When Co2SiO4 (Pnma) at ambient pressure is measured, the volume is 10.56 Å³/atom (diffraction). Co2SiO4 (Fd-3m) (at 4 GPa) was studied in rigid-ion Morse (force field), where its volume equals 9.5 Å³ per atom.
Ba2CdTeS6 (I4/m) was studied in r²SCAN+D3(BJ) (remark: doubtful: it relaxed to a cell whose proportions differ from the given one's by over 8%), where its volume equals 25.2 Å³ per atom.
Within PBEsol, K2TaSbO6 (P4/mmm) (+1% strain applied along the [110] axis) is found to have a volume of 12.7 Å³ per atom.
Within PET-OMat-S (machine-learned potential), HfSnO4 (Cmmm) is found to have a volume of 12.7 Å³ per atom.
W2Mo2Se7Te (P3m1) (under biaxial strain of +1% in the (0001) plane) was studied in GFN1-xTB (tight binding), where its volume equals 19.5 Å³ per atom.
TiGe (P63/mmc) was studied in PBE, where its volume equals 18.1 Å³ per atom.
Experimentally, unstrained Ru (P63/mmc) has a volume of 13.55 Å³/atom (diffraction). hcp elemental ruthenium (P63/mmc) (under biaxial strain of +0.75% in the (0001) plane) was studied in EAM (force field), where its volume equals 13.8 Å³ per atom.
In experiments on Sb (R-3m), the volume is 30.21 Å³/atom (299 K, diffraction). rhombohedral elemental antimony (R-3m) was studied in PBE, where its volume equals 32.5 Å³ per atom.